* AuGaCl4 [P-42c]: r2SCAN meta-GGA cell volume per atom 28.9 A^3/atom
* NaReO4 [I41/a]: optB86b-vdW cell volume per atom 13.9 A^3/atom
* HS2Br3 [P1]: rev-vdW-DF2 cell volume per atom 27.9 A^3/atom
* BF$_{3}$H$_{4}$Mg$_{2}$ [R-3, rhombohedral]: r2SCAN+rVV10 cell volume per atom 12.1 A^3/atom
* AlN$_{4}$PZn$_{2}$ [I-42m, tetragonal]: r2SCANh cell volume per atom 10.3 A^3/atom
* copper chromium fluoride (CuCrF$_{6}$) [R-3, rhombohedral]: r2SCAN+U cell volume per atom 11.1 A^3/atom
* Co-Al compound Co$_{3}$Al [Pm-3m, cubic]: r2SCAN meta-GGA cell volume per atom 11.5 A^3/atom
* GeHfTe$_{3}$ [R-3, rhombohedral]: r2SCAN+rVV10 cell volume per atom 30.5 A^3/atom
* AsB$_{4}$Nb$_{3}$ [P-6m2, hexagonal]: r2SCAN meta-GGA cell volume per atom 11.1 A^3/atom
* NaCaSb [P-62m]: vdW-DF3-opt2 cell volume per atom 28.2 A^3/atom
* NaFeBr4 [P212121]: r2SCAN+rVV10 cell volume per atom 29.8 A^3/atom
* Os-Cu-Al compound OsCuAl$_{3}$ [P3m1, trigonal]: r2SCAN meta-GGA cell volume per atom 15.4 A^3/atom
* rubidium tantalum telluride (Rb$_{3}$TaTe$_{4}$) [Cmc2$_{1}$, orthorhombic]: DFT (PBE) cell volume per atom 45.4 A^3/atom
* lithium gallium tin sulfide (LiGaSnS$_{4}$) [I-4, tetragonal]: HSEsol cell volume per atom 22.7 A^3/atom
* Gd-Zn-In compound GdZnIn [P6$_{3}$/mmc, hexagonal]: r2SCAN meta-GGA cell volume per atom 22.9 A^3/atom
* Zr-Ti-Ag compound Zr$_{2}$TiAg$_{2}$ [I4/mmm, tetragonal]: r2SCAN meta-GGA cell volume per atom 19.4 A^3/atom
* manganese antimonide (Mn$_{3}$Sb$_{2}$) [P-4m2, tetragonal]: r2SCAN+rVV10 cell volume per atom 25.2 A^3/atom
* potassium niobium tungsten oxide (K$_{2}$Nb$_{2}$WO$_{9}$) [P2$_{1}$/m, monoclinic]: r2SCAN meta-GGA cell volume per atom 13.0 A^3/atom
* lithium beryllium nitride (Li$_{4}$BeN$_{2}$) [Cm, monoclinic]: r2SCAN meta-GGA cell volume per atom 8.5 A^3/atom
* Cr-Al compound CrAl$_{8}$ [R-3, rhombohedral]: r2SCAN meta-GGA cell volume per atom 15.5 A^3/atom
* BeCFLiO$_{3}$ [Cc, monoclinic]: HSE06 hybrid DFT cell volume per atom 11.0 A^3/atom
* NiZn2 [Pnma]: r2SCAN meta-GGA cell volume per atom 12.3 A^3/atom
* Rb2WO4 [C2/m]: r2SCAN meta-GGA cell volume per atom 20.4 A^3/atom; vs measured: volume 20.38 Å³/atom (diffraction)
* thallium yttrium iodide (TlYI$_{4}$) [P2/c, monoclinic]: r2SCAN meta-GGA cell volume per atom 46.8 A^3/atom
* Rb2FeBr5 [P4/mmm]: r2SCAN+rVV10 cell volume per atom 34.3 A^3/atom
* Ag₂PtCl₆ [R3̄]: r2SCAN+rVV10 cell volume per atom 22.1 A^3/atom
* lithium europium antimonide (Li$_{4}$Eu$_{3}$Sb$_{4}$) [Immm, orthorhombic]: r2SCAN meta-GGA cell volume per atom 24.7 A^3/atom
* actinium nickel cobalt oxide (Ac$_{2}$NiCoO$_{6}$) [I4/m, tetragonal]: r2SCAN+U cell volume per atom 12.2 A^3/atom
* Ba$_{2}$Se$_{4}$Si [P2$_{1}$/m, monoclinic]: r2SCAN meta-GGA cell volume per atom 30.9 A^3/atom
* Tl4Ti3F13 [I-4m2]: r2SCAN+U cell volume per atom 17.3 A^3/atom
* Cs-Au-Bi compound Cs$_{2}$AuBi [Cmme, orthorhombic]: r2SCAN+rVV10 cell volume per atom 43.9 A^3/atom
* cesium rhodium mercury arsenide (CsRhHgAs) [P4/nmm, tetragonal]: r2SCAN meta-GGA cell volume per atom 29.3 A^3/atom